DFT results

* La₅FeAg₂ (space group Pbam), (100) slab, 9.1 Å film: HISS theoretical band gap 0.00 eV
* ordered Ti₂CGe₀.₅Sn₀.₅ (space group P6̄m2): PET-OMat-S (machine-learned potential) shear modulus (Hill average) 97.03 GPa, Young's modulus (Hill average) 237.1 GPa, elastic constant C11 261.0 GPa, elastic constant C12 85.14 GPa, elastic constant C13 76.54 GPa, elastic constant C33 279.4 GPa
* Pt7Ni2 (space group P-31m): DFT-HSE06 magnetic moment 0.56 μB/atom
* Sc₃AuO (space group I4/mcm), point defect V_O[0], 30-atom cell, from the pure elements: OFR2 (remark: doubtful: it includes the strain energy of another functional's geometry) formation energy 6.73 eV
* CsCuF₃ (space group P4/mbm), (101) slab, 8.4 Å film: DFT-HSE06 electron affinity 3.79 eV
* ordered In₀.₂₅Ga₀.₇₅As₀.₂₅Sb₀.₇₅ (space group R3m), point defect In_Sb[0] (next to 3 Ga and 1 In), 32-atom cell: optB88-vdW density of states within about 0.4 eV of the Fermi level 0.176 states/eV per atom
* La₃SnO (space group R3̄m): DFT-PBEsol density of states within about 0.4 eV of the Fermi level 0.898 states/eV per atom
* Sr₂MgSn (space group Fm3̄m), (110) slab, 17.0 Å film: rev-vdW-DF2 theoretical band gap 0.00 eV
* TaPt₂ (space group Cmcm): r2SCAN+rVV10 formation energy -0.81 eV/atom
* ordered BaIn₂.₅Ga₁.₅ (space group C222), point defect Cd_In (site 2 of 4), 1 in 15: vdW-DF2 (remark: doubtful: it includes the strain energy of another functional's geometry) substitution energy -0.10 eV
* Ru₂Rh₃Co₅ (space group P3m1): PET-OMat-S (machine-learned potential) formation energy 0.07 eV/atom
* CaOBr, point defect Cl_Br in a sheet, 1 in 8: r2SCAN+rVV10 substitution energy -0.46 eV
* YRuCo2Ga4 (space group R-3m), (10-10) surface, 3.5 Å film: PBEsol+DMFT largest lasting moment of a d shell in the paramagnet 0.913 μB, largest instantaneous moment of a d shell 1.548 μB, mass enhancement of the quasiparticles 2.075
* ScPd₂In₇ (space group I4/mmm): BEEF-vdW (remark: doubtful: it includes the strain energy of another functional's geometry) formation energy -0.30 eV/atom
* Pb2CdSe2Te (space group P-3m1), neutral H interstitial, 24-atom cell, from the pure elements: DFT-r2SCAN formation energy 1.49 eV
* MnCuGa (space group P6̄2m), (101̄0) slab, 8.1 Å film: DFT-r2SCAN mean distance to the nearest neighbour 2.534 Å, distance between the film's outermost nuclei 6.352 Å, shortest distance between two atoms 2.483 Å
* SrCo₂Sb₂ (space group I4/mmm), (101) slab, 8.0 Å film: DFT-r2SCAN density of states within about 0.2 eV of the Fermi level 0.623 states/eV per atom, spin polarisation near the Fermi level -15.86 %, largest spin moment on one atom 1.757 μB
* ordered InP₀.₇₅Sb₀.₂₅ (space group R3m), (112̄0) slab, 4.3 Å film: DFT-PBEsol electron affinity 3.64 eV
* ZrS2Br2, neutral S-on-Br antisite in a sheet, 30-atom cell: DFT-HSE06 (remark: doubtful) electron affinity 5.56 eV
* Li₂Cu₂TeO₆ (space group C2/m), point defect V_Cu[0], 33-atom cell: DFT-r2SCAN mean outward shift of the defect site's first shell of neighbours 0.187 Å, largest shift of a host atom 0.269 Å
* RuNi₂Al₃ (space group P3̄m1): DFT-HSE06 density of states within about 0.4 eV of the Fermi level 0.376 states/eV per atom
* Pt₂Al₃ (space group P3̄m1), point defect In_Pt, 8.33% In: optB88-vdW density of states within about 0.4 eV of the Fermi level 0.188 states/eV per atom
* RbBeCl₃ (space group C2/m), point defect Hᵢ[0], 30-atom cell, from the pure elements: PET-OMat-S (machine-learned potential) formation energy 2.43 eV
* TaS2 (space group Cm): rev-vdW-DF2 volume 19.1 Å³/atom [lab value: TaS2 (Fmm2): volume = 35.06 Å³/atom (diffraction)]
* Ga₃Al₃PAs₅ (space group Pm), point defect Alᵢ[0], 24-atom cell, from the pure elements: DFT-HSE06 (remark: doubtful: it includes the strain energy of another functional's geometry) formation energy 3.27 eV
* barium zinc pyrophosphate (space group P1̄), point defect Lu_Ba, 1 in 4: BLYP+D3 net spin moment of the cell 1 μB, largest spin moment on one atom 0.289 μB
* ScPdSn (space group P6̄2m): DFT-r2SCAN reflectance at 589 nm 52.08 %, refractive index at 589 nm 3.780, extinction coefficient at 589 nm 2.950, refractive index at 193 nm 1.353, extinction coefficient at 193 nm 2.163
* PbTe₂ (space group I4/mcm): DFT-HSE06 density of states within about 0.4 eV of the Fermi level 0.064 states/eV per atom
* Ag₃Ga₂AlSeS₅ (space group P1): PET-OMat-S+D3(BJ) (machine-learned potential) formation energy -0.62 eV/atom
* Sc₃NbPd₁₂ (space group P4/mmm), point defect Pd_Sc[0] (site 1 of 2), 32-atom cell, from the pure elements: SOGGA11 (remark: doubtful: it includes the strain energy of another functional's geometry) formation energy 3.37 eV
* Ba₂Pt₂Al (space group R3̄m), (101̄0) slab, 7.5 Å film: DFT-r2SCAN work function 2.79 eV
* ordered Cd₀.₃₇₅Zn₀.₆₂₅S₀.₆₂₅Se₀.₃₇₅ (space group P1): DFT-HSE06 lattice constant a 27.27 Å, lattice constant b 3.998 Å, lattice constant c 7.004 Å